According to DFT (PBEsol), Gd2O2Se (P-3m1, trigonal) (under uniaxial strain of -0.75% in the [0001] direction) has a cell volume per atom of 17 Å³/atom. Experimentally, unstrained Gd2O2Se (P-3m1) has a volume of 17.81 Å³/atom (diffraction). According to r2SCAN meta-GGA, AlAs2In3P2 (Pmm2, orthorhombic) (Pm configuration) has a cell volume per atom of 26 Å³/atom. At the SevenNet-0 (machine-learned potential) level, LuSe4Ta (P-4m2, tetragonal) shows a cell volume per atom of 23 Å³/atom. At the r2SCAN meta-GGA level, CNTiV (R3m, rhombohedral) (under uniaxial strain of +2.4% in the [0001] direction) shows a cell volume per atom of 9 Å³/atom.